ZnCuKF$_6$ (R$\bar{3}$); r2SCAN; maximum local magnetic moment 1.20 Bohr magnetons; spontaneous magnetization 0.00 T; energy of the lowest non-ferromagnetic order relative to the ferromagnetic state -41 meV per magnetic atom
cubic Laves phase Ir$_2$Lu; r2SCAN; shear modulus G 101.4 GPa; Young's modulus (Y) 265 GPa
CsCl-type AuCs (Pm$\bar{3}$m); PBE; density 6.55 g/cm^3; cohesive energy 2.20 eV/atom [experimental value: density 7.065 g/cm³ (CsCl type)]
MoCoI$_5$ (Ama2); r2SCAN+U+rVV10; maximum local magnetic moment 2.57 Bohr magnetons; spontaneous magnetization 0.00 T; energy of the lowest non-ferromagnetic order relative to the ferromagnetic state -74 meV per magnetic atom
Zr$_3$LuTlS$_8$ (Cm); HSE06; calculated E$_{gap}$ 1.94 eV
CdNdLi$_2$ (Fm$\bar{3}$m); r2SCAN; enthalpy of formation -0.12 eV/atom
WRb$_3$Te$_4$ (Cmcm); r2SCAN+rVV10; maximum local magnetic moment 0.68 Bohr magnetons; spontaneous magnetization 0.03 T; abs((N_↑ − N_↓)/(N_↑ + N_↓)) at E$_F$ 100 %; energy of the lowest non-ferromagnetic order relative to the ferromagnetic state 4 meV per magnetic atom
C15 Rh$_2$La; r2SCAN; V/N 18.7 Å3/atom [experimental value: volume 18.49 Å³/atom (diffraction)]
InCuCs$_2$Cl$_6$ (R$\bar{3}$m); r2SCAN+rVV10; V/N 26.9 Å3/atom
Mn$_3$CoTlO$_8$ (P$\bar{3}$m1); r2SCAN+rVV10; magnetic moment per atom 0.00 Bohr magnetons per atom
MnCrSi$_2$P$_4$ (Pc); r2SCAN; maximum local magnetic moment 4.04 Bohr magnetons; spontaneous magnetization 0.07 T; abs((N_↑ − N_↓)/(N_↑ + N_↓)) at E$_F$ 94 %; energy of the lowest non-ferromagnetic order relative to the ferromagnetic state -64 meV per magnetic atom
NbBr$_5$ (P$\bar{1}$); HSE06; calculated E$_g$ (direct) 2.55 eV